Calculated properties

## GeHf$_{2}$O$_{8}$W (P2)
PET-OMat-S (machine-learned potential) results
remark: without LO-TO splitting
highest phonon wavenumber at q = 0 (without LO–TO splitting): 823 cm⁻¹

## β-Si3N4 (P63/m), +1.2% biaxial strain in the (0001) plane
HSE06@PBE results
calculated E$_{gap}$: 5.89 eV
expt.: unstrained Si3N4 (amorphous): band gap = 5.0 eV (298 K)

## B$_{2}$GaN$_{3}$ (Imm2), -1.6% (001) biaxial strain
DFT (PBEsol) results
lowest ω$_{opt}$(Γ) (< 0 if imaginary): 274.6 cm⁻¹
mean high-frequency relative permittivity: 5.219
directionally averaged long-wavelength refractive index: 2.284

## LiGa (Fd-3m)
DFT (PBEsol) results
remark: doubtful
nearest-neighbor distance averaged over all atoms: 2.664 Å
unit-cell edge length a: 6.151 Å
mean distance between the gallium site and the 8 closest atoms: 2.664 Å
expt.: a = 6.207 Å (NaTl type (B32))

## GeNiPtSi (Pmc2$_{1}$), +1% (001) biaxial strain
DFT (PBEsol) results
volume per atom: 14.2 Å³/atom

## AuInLi$_{4}$Sn$_{2}$ (R$\bar{3}$m)
PET-MAD-S 1.6 (machine-learned potential) results
C11: 89.05 GPa
C12: 27.48 GPa
C13: 13.40 GPa
C33: 101.7 GPa
C44: 9.42 GPa

## AlGaO$_{3}$ (Cm)
PW91 results
calculated lowest direct band-gap energy E$_{dir}$: 3.136 eV
expt.: AlGaO3 (alloy, R-3c): band gap = 6.45 eV (film, XPS energy-loss onset)

## Mg5Zn2O7 (I4/mmm), +1.2% uniaxial strain along [001]
DFT (PBE) results
unit-cell edge length a: 3.015 Å
c: 30.25 Å
D$_{calc}$: 4.400 g cm⁻³
nearest-neighbor distance averaged over all atoms: 2.131 Å
minimum first-shell distance around Mg: 2.128 Å
largest Mg–ligand distance in the first coordination shell: 2.157 Å

## CaCl$_{2}$ (Fm$\bar{3}$m), +2% (001) biaxial strain
AM05 results
E$_{strained}$ − E$_{unstrained}$: 5.377 meV per atom
mean biaxial stress (tension positive): 1.830 GPa

## B1 InN
GFN1-xTB (tight binding) results
arithmetic mean of the Voigt and Reuss shear moduli: 72.02 GPa
Young's modulus (Voigt–Reuss–Hill average): 181.1 GPa
C11: 287.8 GPa
C12: 42.33 GPa
C44: 49.64 GPa
isotropic Poisson ratio (VRH): 0.257

## InAlAsSb (Pmm2), +2.4% biaxial strain in the (001) plane
PW91 results
E$_{strained}$ − E$_{unstrained}$: 7.434 meV per atom
mean biaxial stress (tension positive): 1.651 GPa

## Hf4ZrC5 (R-3m), -0.75% biaxial strain in the (0001) plane
DFT (PBEsol) results
volume per atom: 12.2 Å³/atom

## STeW (P$\bar{3}$m1), P$\bar{3}$m1-type order, 10% pairs of dissimilar atoms
PBE+D3(BJ) results
volume per atom: 20.7 Å³/atom

## MgSSeZn (R3m)
DFT (PBEsol) results
arithmetic mean of the Voigt and Reuss shear moduli: 30.30 GPa
Young's modulus (Voigt–Reuss–Hill average): 80.57 GPa
C11: 130.3 GPa
C12: 61.03 GPa
C13: 45.55 GPa

## Hf$_{2}$O$_{6}$Zr (P$\bar{3}$m1)
DFT (r2SCAN) results
electron band mass: 1.12 m_e

## Al$_{3}$Ga$_{3}$In$_{2}$N$_{8}$ (Pm), -1% (001) biaxial strain
DFT (r2SCAN) results
hole effective mass (harmonic mean over directions): 0.667 m_e
E$_{strained}$ − E$_{unstrained}$: 3.105 meV per atom
mean biaxial stress (tension positive): -3.998 GPa

## Mg$_{2}$SSe (P3m1)
DFT (r2SCAN) results
volume per atom: 24.3 Å³/atom

## CNTiV (R3m), uniaxial [0001] strain of +1.2%
DFT (r2SCAN) results
unit-cell edge length a: 2.960 Å
c: 14.79 Å
D$_{calc}$: 5.541 g cm⁻³
nearest-neighbor distance averaged over all atoms: 2.089 Å
minimum first-shell distance around V: 2.061 Å
largest V–ligand distance in the first coordination shell: 2.121 Å

## Fe8Co5Ni3 (P2/m), -1.6% biaxial strain in the (001) plane
DFT (PBE) results
electronic density of states near the Fermi level (within about 0.4 eV): 0.985 states/eV per atom
spin polarization near E$_{F}$: -66.95 %
maximum local spin moment: 2.733 μB
E$_{strained}$ − E$_{unstrained}$: 4.621 meV per atom
mean biaxial stress (tension positive): -3.463 GPa

## BeCdSeTe (Pmm2)
PET-OMat-S (machine-learned potential) results
E$_{form}$: -0.48 eV per atom

## SSn, ultrathin sheet
DFT (PBE) results
hole effective mass (harmonic mean over directions): 0.246 m_e
average in-plane Young's modulus Y$_{2D}$: 24.79 N/m

## GeSiSn (Cm), +0.8% (100) biaxial strain
DFT (PBE) results
electronic density of states near the Fermi level (within about 0.4 eV): 0.135 states/eV per atom
E$_{strained}$ − E$_{unstrained}$: 1.015 meV per atom
mean biaxial stress (tension positive): 0.841 GPa

## Co$_{3}$MgO$_{4}$ (P3m1)
MACE-MPA-0 (machine-learned potential) results
remark: not the ground state; without LO-TO splitting
highest phonon wavenumber at q = 0 (without LO–TO splitting): 492 cm⁻¹

## AsBe$_{2}$BiK$_{2}$ (P$\bar{6}$m2)
PET-OMAD-S (machine-learned potential) results
remark: without LO-TO splitting
highest phonon wavenumber at q = 0 (without LO–TO splitting): 549 cm⁻¹

## fcc Pb
DFT (PBEsol) results
electronic density of states near the Fermi level (within about 0.2 eV): 0.491 states/eV per atom
mean Fermi velocity ⟨v$_{F}$⟩: 14.29 10⁵ m/s
arithmetic mean of the Voigt and Reuss shear moduli: 13.13 GPa
Young's modulus (Voigt–Reuss–Hill average): 36.08 GPa
C11: 56.76 GPa
C12: 42.95 GPa
expt.: shear modulus = 5.4 GPa, Young's modulus = 16 GPa (thin rod), C11 = 49.5 GPa (fcc, single crystal, 298 K), C12 = 42.3 GPa (single crystal)

## Ag$_{3}$Zn (Pm$\bar{3}$m)
PW91 results
remark: doubtful
electronic density of states near the Fermi level (within about 0.2 eV): 0.278 states/eV per atom
mean Fermi velocity ⟨v$_{F}$⟩: 11.70 10⁵ m/s

## CCaO$_{3}$ (Pnma), uniaxial [001] strain of +1%
DFT (PBE) results
E$_{strained}$ − E$_{unstrained}$: 0.105 meV per atom
σ (uniaxial, tension positive): 0.411 GPa

## InNaSe$_{2}$ (R$\bar{3}$m)
revPBE+D3(BJ) results
lowest ω$_{opt}$(Γ) (< 0 if imaginary): 102.2 cm⁻¹

## ScInAlN3 (P3m1)
DFT (PBEsol) results
hole effective mass (harmonic mean over directions): 0.698 m_e
arithmetic mean of the Voigt and Reuss shear moduli: 127.2 GPa
Young's modulus (Voigt–Reuss–Hill average): 318.1 GPa
C11: 404.9 GPa
C12: 134.4 GPa

## C54 Si$_{2}$Ti
SCAN results
electronic density of states near the Fermi level (within about 0.2 eV): 0.342 states/eV per atom

## O$_{4}$SnTe (Pnma)
r2SCAN+rVV10 results
calculated E$_{gap}$: 1.99 eV

## Cd$_{2}$InPd (F$\bar{4}$3m)
MACE-MPA-0 (machine-learned potential) results
remark: without LO-TO splitting
highest phonon wavenumber at q = 0 (without LO–TO splitting): 123 cm⁻¹